Calculated properties

[PBEsol] AlSc3N4 [R-3m, No. 166]: lattice parameter a = 3.100 Å, unit cell dimension c = 30.21 Å
[WC] Sc2F3Br3, two-dimensional crystal: theoretical largest gap near E_F = 3.016 eV, theoretical HOMO-LUMO gap = 3.016 eV
[LDA] C54 titanium disilicide(0 1 0) slab [Fddd, No. 70], 10.2 Å thick: average nearest-neighbour interatomic distance = 2.490 Å, film thickness t from the outermost nuclear positions = 9.188 Å, smallest interatomic separation = 2.468 Å
[PBEsol] gallium nitride [I-4m2, No. 119], carbon dopant on a nitrogen site, -2.4% biaxial strain in the (001) plane, 1/16 doping (remark: doubtful: the moment doesn't fit the electron count, so bands are partly filled on this k-mesh): theoretical largest gap near E_F = 1.588 eV, theoretical HOMO-LUMO gap = 0.000 eV [measured: undoped GaN (P63mc): band gap 3.36 eV (bulk)]
[r2SCAN] chalcopyrite-type zinc tin antimonide: atomic volume = 32 Å³ per atom
[PBE] CrBe2 [P6_3/mmc, No. 194] (remark: doubtful): atomic volume = 9 Å³ per atom
[PBE] Li2AgP [P63/mmc], (0001) surface, 3.8 Å film: average nearest-neighbour interatomic distance = 2.487 Å, film thickness t from the outermost nuclear positions = 2.462 Å, smallest interatomic separation = 2.462 Å
[PBE+D3(BJ)] Ge3Si3P4As2 [Cm, No. 8], two-dimensional crystal, 1-layer-thick film: energy of cleavage = 0.4 J/m2
[PBE+D3(BJ)] In2SeS [R3m, No. 160], two-dimensional crystal, 3-layer stack: energy of cleavage = 0.3 J/m2
[r2SCAN] CrSr2O4Cl [Pbcm, No. 57], neutral oxygen monovacancy (site 2 of 2), 32-atom cell, chemical potentials of the pure elements (remark: doubtful): ΔE_f = 4.3 eV
[r2SCAN] epsilon-Sn2Au, gallium dopant on a tin site (site 1 of 2), sublattice concentration 1/16 (remark: doubtful: it includes the strain energy of another functional's geometry): substitutional energy = 0.1 eV
[r2SCAN] titanium monosilicide [Cmmm, No. 65]: enthalpy of formation = -0.5 eV per atom [measured: TiSi (Pnma): formation enthalpy -0.741 eV/atom (mass spectrometry)]
[PBEsol] costibite (cobalt antimony sulfide), manganese dopant on a cobalt site, sublattice concentration 1/8: lattice parameter a = 3.532 Å, lattice parameter b = 4.849 Å, unit cell dimension c = 5.782 Å, average distance from the dopant site to its 6 nearest neighbors = 2.390 Å, per-atom volume change ΔV/V_0 = 0.301 %
[PBEsol] SnGe2Si5 [P3m1], Sb substituting for Ge (next to 1 Ge and 3 Si), 1 in 8: density of states N(E) averaged over approximately E_F ± 0.4 eV = 0.177 states/eV per atom
[PBE+D4] Zn2MgTe3, (100) surface slab, parent-cubic {110} orientation, with a thickness of about 11 Å: theoretical bandgap = 2.0 eV
[PBE] Mn3CrTe4 [P-3m1, No. 164] (remark: not the ground state): net magnetization = 1.8 μB per atom
[PBEsol] MoHfN2 [P-6m2, No. 187]: second-order elastic constant C13 = 227.5 GPa, second-order elastic constant C33 = 505.3 GPa, second-order elastic constant C44 = 114.8 GPa, Poisson's ratio from the Hill-averaged bulk and shear moduli = 0.318, polycrystalline longitudinal sound velocity = 6.421 km s⁻¹, polycrystalline shear wave velocity = 3.320 km s⁻¹
[r2SCAN] In4P3N [P-43m, No. 215]: incompressibility = 80 GPa
[HSE06@PBE] zinc-blende boron phosphide(1 1 0) slab [F-43m, No. 216], 16.1 Å thick: valence band maximum below the vacuum level = 5.9 eV
[revPBE+D3(BJ)] GeSiO4 [C2] (remark: doubtful: it includes the strain energy of another functional's geometry): enthalpy of formation = -2.1 eV per atom
[PBE+D3(BJ)] α-magnesium chloride, two-dimensional crystal, 3-layer stack: energy of cleavage = 0.2 J/m2
[rVV10] SnGeSeTe [Pm, No. 6]: G_H = 12.65 GPa, isotropic Young's modulus in the Voigt–Reuss–Hill (VRH) scheme = 32.62 GPa, Poisson's ratio from the Hill-averaged bulk and shear moduli = 0.290
[PBE0] Al5PAs4 [I-4m2, No. 119]: theoretical largest gap near E_F = 2.898 eV, theoretical HOMO-LUMO gap = 2.898 eV
[LDA] MoNbZr2N4 [Pmm2, No. 25], neutral hydrogen interstitial defect, simulation box of 32 atoms: density of states N(E) averaged over approximately E_F ± 0.4 eV = 0.341 states/eV per atom